Calculated properties

We ran r2SCAN meta-GGA on intermetallic SrZnSn in P-6m2, #187 (with the lattice vectors of SrAgSn) and found that its density of states within about 0.2 eV of the Fermi energy is 0.502 states/eV per atom.
When the bismuth vanadium chloride BiVCl6 in R-3, #148 (uniaxial strain ∥ [0001]: -2%) is calculated with SevenNet-0 (machine-learned potential), the atomic volume is 27 Å^3/atom.
We ran PET-MAD-S 1.6 (machine-learned potential) on Na2ZnBr2I2 in P1, #1 (remark: doubtful: it relaxed to a cell whose proportions differ from the given one's by over 8%; without LO-TO splitting) and found that its highest Γ-point phonon frequency is 207 cm-1.
When beta-Fe2PO5 is calculated with WC (remark: not the ground state; doubtful: it includes the strain energy of another functional's geometry), the formation energy per atom is -1.7 eV per atom.
When intermetallic NbPt5Zn2 in I4/mmm, #139 (-1% (001) biaxial strain) is calculated with r2SCAN meta-GGA, the out-of-plane strain normal to (001) is 1.338 %.
We ran r2SCAN meta-GGA on intermetallic LaAu5 in P6/mmm, #191 (remark: without LO-TO splitting) and found that its highest Γ-point phonon frequency is 188 cm-1.
When AgInS2 (R-3m) is measured, the volume is 19.76 Å³/atom (diffraction). We ran r2SCAN meta-GGA on the silver indium sulfide AgInS2 in Ama2, #40 and found that its atomic volume is 25 Å^3/atom.
We ran r2SCAN+SOC on the yttrium manganese ruthenium germanide YMnRuGe2 in I-4m2, #119 and found that its density of states within about 0.2 eV of the Fermi energy is 0.298 states/eV per atom, its highest spin magnetic moment among all atomic sites is 3.232 Bohr magnetons and its largest absolute orbital contribution to an atom's magnetic moment is 0.026 Bohr magnetons.
We ran r2SCAN meta-GGA on the lithium samarium sulfide LiSmS2 in R-3m, #166 and found that its density of states within about 0.2 eV of the Fermi energy is 0.586 states/eV per atom, its avg. Fermi velocity vF is 0.752 10⁵ m/s, its spin polarization near the Fermi level is 99.99 % and its highest spin magnetic moment among all atomic sites is 5.139 Bohr magnetons.
When Al3Se2S in P3m1, #156 (with the lattice vectors of Ga3Se2S) is calculated with r2SCAN+D3(BJ), the calculated lowest direct band-gap energy E_dir is 2.575 eV.
When LaMnSbO6 in P312 (+2% biaxial strain in the (0001) plane, other dimensions held) is calculated with DFT (PBEsol), the average nearest-neighbour interatomic distance is 1.994 Å, the shortest bond length from Mn to its first coordination sphere is 1.923 Å and the longest Mn–neighbour distance in the first coordination sphere is 1.923 Å.
When intermetallic Ta4RuFe3 in P4/mmm, #123 is calculated with PET-OMat-S (machine-learned potential), the lowest optical phonon frequency at Γ (imaginary shown as negative) is 94.89 cm-1.